DFT results

HSE predicts that Cd4Se3Te (space group R3m) has an atomic volume of 30.5 Å³/atom.
WC gives a neutral scandium-site vacancy in Sc₂CoSi₂ (space group P4/mbm) (30-atom cell) a density of states within about 0.4 eV of the Fermi energy of 0.716 states/eV per atom.
r²SCAN gives a neutral Ge vacancy (site 2 of 15) in Ge15C (space group P1) (32-atom cell) a largest atomic shift in the host crystal of 0.486 Å.
r²SCAN gives a lutetium dopant on a magnesium site in chalcopyrite magnesium silicon arsenide (space group I-42d) (1 in 16) a substitution energy of 0.65 eV.
HISS gives a (100) thin film of Ti₆RuFe (about 11 Å thick ({110} on the underlying tetragonal axes), with Mn for the outermost Fe) a work function of 4.27 eV.
optB88-vdW predicts that YMn₄Si₂ (space group Cmmm) (remark: doubtful: it includes the strain energy of another functional's geometry) has an enthalpy of formation of -0.47 eV/atom.
r²SCAN gives Mg4As7P (space group P1) an electron effective mass of 0.47 m₀.
HSE gives InGaNAs (11-20) (space group R3m) (7.4 Å film) a theoretical bandgap of 0.86 eV.
When NbNi3 (Pmmn) is measured, the formation enthalpy is -130 kJ/mol, or -0.33 eV per atom (give or take 0.049, by calorimetry). MS-PBEl gives NbNi₃ (space group P6₃/mmc) (remark: doubtful: it includes the strain energy of another functional's geometry) an enthalpy of formation of -0.29 eV/atom.
r2SCAN+D3(BJ)-ATM gives a two-dimensional crystal of ordered Sn₀.₈Ge₀.₂S₀.₈Se₁.₂ (space group Cm) (1 layer) an enthalpy of formation of -0.37 eV/atom.
rev-vdW-DF2 predicts that ordered Hf₀.₅Zr₀.₅SeTe (space group C2/m) has a density of states within about 0.4 eV of the Fermi energy of 0.279 states/eV per atom.
r²SCAN gives VIr₈ (space group I4/mmm) an atomic volume of 14.0 Å³/atom.
r2SCAN+rVV10 gives a niobium dopant on a titanium site (site 1 of 3) in Ti₅RuFe₄ (space group P4/mmm) (1 in 20) (remark: doubtful) a density of states within about 0.4 eV of the Fermi energy of 0.431 states/eV per atom.
HSE06+D3 predicts that a two-dimensional crystal of MgPbBr₄ (space group P2/m) (1 layer) has an electron effective mass of 0.38 m₀.
LDA+SOC gives UMoC₂ (001) (space group Pnma) (11.0 Å film) (remark: doubtful: it includes the strain energy of another functional's geometry) a surface energy σ of 3.40 J/m².
HSE predicts that neutral antisite palladium on the magnesium sublattice in MgScPd₆ (space group P4/mmm) (32-atom cell) has a density of states within about 0.4 eV of the Fermi energy of 0.573 states/eV per atom.
r2SCAN+SOC gives a bismuth dopant on a tin site (site 1 of 3) in LaPtSn₂ (space group P2₁/m) (1 in 16) a density of states within about 0.4 eV of the Fermi energy of 0.338 states/eV per atom.
DFT-LDA predicts that a neutral tellurium-site vacancy (6-fold site) in a sheet of Te₂Se (48-atom cell) (remark: doubtful: the cells may differ in a second way, such as a distortion that only some of them made, so their differences needn't come from the stated change) has an IP of 5.79 eV.
HSE gives a sheet of PtSnMoS6 (space group P312) (2 layers) a theoretical minimum direct band gap of 0.503 eV.
r²SCAN predicts that TiCoGe (10-10) (space group P6₃mc) (3.4 Å film) has a mean nearest-neighbor separation of 2.470 Å, a film thickness (nucleus to nucleus) of 2.340 Å and a closest atom–atom distance of 2.374 Å.
GGA-PBEsol predicts that a polonium dopant on a sulfur site in a sheet of ordered ReS₀.₅Se₀.₅Te (1 in 6) (remark: doubtful: the cell isn't fully relaxed) has an electron affinity (EA) of 3.96 eV.
r2SCAN+D3(BJ) predicts that TaVMo₂O₁₁ (space group R3m) has a theoretical minimum direct band gap of 1.638 eV.
r²SCAN gives V₄AuAlC₂ (11-20) (space group P-6m2) (4.3 Å film) a theoretical bandgap of 0.00 eV.
SevenNet-l3i5 (machine-learned potential) predicts that LaNiSiN (space group P4/nmm) has a Hill-averaged shear modulus G_H of 41.57 GPa, a modulus of elasticity (Hill average) of 113.3 GPa, a C11 of 171.4 GPa, a C12 of 96.36 GPa, a C13 of 119.2 GPa and a C33 of 264.6 GPa.
SevenNet-0 (machine-learned potential) gives Ti₇Mn₂ (space group C2/m) a Hill-averaged shear modulus G_H of 25.35 GPa, a modulus of elasticity (Hill average) of 70.20 GPa, a Poisson's ratio (Voigt–Reuss–Hill average) of 0.385, a longitudinal sound velocity v_l (polycrystalline) of 5.036 km s⁻¹, a polycrystalline transverse sound velocity of 2.179 km s⁻¹ and a Debye temperature from elastic constants of 294.7 K.
r²SCAN predicts that a copper dopant on a germanium site in BaGa₂Ge₂ (space group P-3m1) (8.33% Cu) has a density of states within about 0.4 eV of the Fermi energy of 0.251 states/eV per atom.
r2SCAN+D3(BJ) predicts that Zr₂Te (100) (space group C2/m) (22.8 Å film) has a work function of 4.03 eV.
rVV10 predicts that ordered Si₀.₂₅Ge₀.₇₅S (space group Cm) has an atomic volume of 24.1 Å³/atom.
r²SCAN gives Co3Ni (space group Pm-3m) an atomic volume of 10.7 Å³/atom.
optB88-vdW predicts that In15RuSb16 (space group I-43m) (remark: doubtful: the moment doesn't fit the electron count, so bands are partly filled on this k-mesh) has a largest atomic spin magnetic moment of 0.354 μ_B.
MACE-MPA-0 (machine-learned potential) predicts that ZnInAl₁₀ (space group C2/m) has an atomic volume of 17.2 Å³/atom.
r²SCAN predicts that Na₉Ag₃Sb₄O₁₆ (space group P2) has an electron effective mass of 0.40 m₀.